Computed values

| crystal | symmetry | experiment | functional | B0 [GPa] |
|---|---|---|---|---|
| orthorhombic CaSn | Cmcm | - | r²SCAN | 42 |
| tetragonal CoNbO4 | I41md | - | r2SCAN+U | 237 |
| tetragonal Na2CuNbS4 | P-42m | - | r²SCAN | 14 |
| tetragonal Zn2PCl | P-4m2 | - | r2SCAN+rVV10 | 54 |
| orthorhombic KOCN | Ima2 | - | r²SCAN | 25 |
| tetragonal CaBeF4 | I41/amd | - | r²SCAN | 81 |
| tetragonal LuB4 | P4/mbm | - | r²SCAN | 187 |
| monoclinic KSbP2S6 | P21 | - | r2SCAN+rVV10 | 21 |
| NaLaO2 | I41/amd | - | r²SCAN | 87 |
| orthorhombic Na3Y(BO3)2 | Pnma | - | r²SCAN | 71 |
| orthorhombic ThCoC2 | Amm2 | - | r²SCAN | 196 |
| cubic ZnO2 | Pa-3 | ZnO2 (Pa-3): bulk modulus 174 GPa (nanostructure, compression to 36 GPa at room temperature) | r²SCAN | 164 |
| orthorhombic LuMnC2 | Pnma | - | r²SCAN | 165 |
| orthorhombic CsSrPSeS3 | Pnma | - | r2SCAN+rVV10 | 25 |
| triclinic MgCd(CO3)2 | P-1 | - | r²SCAN | 108 |
| tetragonal FrUTaO6 | P41 | - | r²SCAN | 83 |